Calculated properties

Compound, Space group, System, Theory, Remark, Result, experiment
sodium gold chloride (Na4AuCl3), No. 221, -, PET-MAD-S 1.6 (machine-learned potential), without LO-TO splitting, highest optical phonon frequency at Γ 199 cm-1, -
Be4Te3Se, No. 38, (010) in-plane biaxial strain of +3%, DFT-HSE06, -, calculated band gap 2.31 eV, -
Y3InZn2, P4/mmm, -, DFT-r2SCAN, -, cell volume per atom 23.9 Å^3/atom, -
SrPdGa intermetallic, No. 187, -, DFT-r2SCAN, -, "density ρ 5.925 g cm⁻³; mean nearest-neighbour distance 2.796 Å; unit cell dimension a 4.337 Å; lattice parameter c 4.537 Å; ⟨d_NN⟩ (Ga site, 3-fold coordination) 2.504 Å", -
Zr3S2Se4, No. 146, -, vdW-DF-C09, doubtful: it includes the strain energy of another functional's geometry, formation energy from the elements -1.56 eV/atom, -
indium gallium aluminum phosphide (In2Ga2AlP5), No. 160, -, DFT-HSE06, -, calculated minimum direct energy gap 1.762 eV, -
silver barium bromide (AgBa2Br5), No. 15, in the AgPb2Br5 lattice, M06-SX, -, calculated band gap 3.99 eV, -
L12 FePd3, No. 221, (110) in-plane biaxial strain of +4.5%, WC, -, DOS within ~0.2 eV of E_F 0.913 states/eV per atom; Fermi-surface average of v_F 2.922 10⁵ m/s; spin polarization near E_F -48.59 %; maximum atom-resolved spin moment 3.360 Bohr magnetons, "FePd3 (Pm-3m): ordered moment 3 μB (for Fe, a preliminary value, reduced to 0 K, by neutron diffraction, on an ordered as-cast sample)"
Zr2MoCu intermetallic, No. 123, in the Zr2MoAu lattice, MACE-MPA-0 (machine-learned potential), -, lowest zone-centre optic mode frequency (negative when imaginary) 74.00 cm-1, -
BaSbAs, No. 11, -, DFT-r2SCAN, -, cell volume per atom 32.9 Å^3/atom, -
ytterbium silver ruthenium silicide (YbAgRuSi2), No. 22, -, PET-OMat-S (machine-learned potential), -, "maximum zone-centre phonon frequency ω_max of the modelled cell 464.4 cm-1; energy of mixing ΔE_mix (reference states: YbRu2Si2 and YbAg2Si2, both in space group I4/mmm) 118.4 meV per atom", -
MgYPdAu intermetallic, No. 216, -, SevenNet-l3i5 (machine-learned potential), -, Hill shear modulus 4.36 GPa; aggregate Young's modulus Y (VRH) 12.85 GPa; elastic constant C11 98.59 GPa; elastic constant C12 75.30 GPa; elastic constant C44 1.93 GPa; Poisson's ratio (Voigt–Reuss–Hill average) 0.474, -